First-principles data

BKS (force field) run on quartz (silicon(IV) oxide) (P3121), -2% biaxial strain in the (0001) plane (remark: without LO-TO splitting) finished: highest zone-center phonon frequency = 1230 cm-1; vs observed: unstrained SiO2 (P3221): highest zone-centre phonon = 1157 cm⁻¹ (1.5 K, infrared reflectivity fit)
PET-OMAD-S+D3(BJ) (machine-learned potential) run on ordered Mg0.5Zn0.5S0.75Se0.25 (Pm) finished: volume = 21.0 Å³/atom
SevenNet-0 (machine-learned potential) run on Pb2ZrSnO6 (R3m) (remark: without LO-TO splitting) finished: highest zone-center phonon frequency = 736 cm-1
DFT (PBE) run on ZrW3TiC5 (R3m), +2.4% biaxial strain in the (0001) plane finished: density of states within about 0.2 eV of the Fermi level = 0.394 states/eV per atom
PBE+D3(BJ) run on ordered SnS1.25Se0.75 (Cm), +3% uniaxial strain along [010] finished: hole mass (harmonic mean over directions) = 0.684 m_e, energy relative to the unstrained cell = 6.198 meV/atom, uniaxial stress, positive in tension = 2.744 GPa
DFT (r2SCAN) run on RhCo2 (P-3m1) finished: density of states within about 0.2 eV of the Fermi level = 1.046 states/eV per atom, mean Fermi velocity = 3.668 10⁵ m/s, spin polarisation near the Fermi level = -68.32 %, largest spin moment on one atom = 2.031 μB
rev-vdW-DF2 run on Ba2ScNbO6 (Pmm2), -1.2% biaxial strain in the (010) plane finished: mean electron effective mass = 0.81 m_e
vdW-DF run on BiSbSeTe2, sheet (remark: doubtful) finished: electron affinity = 4.51 eV
DFT (r2SCAN) run on ordered Si0.5Sn0.5 (I-4m2) finished: formation energy = 0.47 eV/atom
PBE+rVV10L run on hcp Al (P63/mmc) (remark: doubtful) finished: mean Fermi velocity = 14.82 10⁵ m/s
DFT (PBEsol) run on cubic lead(II) zirconate (remark: doubtful) finished: hole mass (harmonic mean over directions) = 1.562 m_e
DFT (PBEsol) run on Ga3AlN3P (Cm), -3% uniaxial strain along [001], other dimensions held finished: mean distance to the nearest neighbour = 1.978 Å, shortest distance from Al to its first shell of neighbours = 1.920 Å, longest distance from Al to its first shell of neighbours = 1.925 Å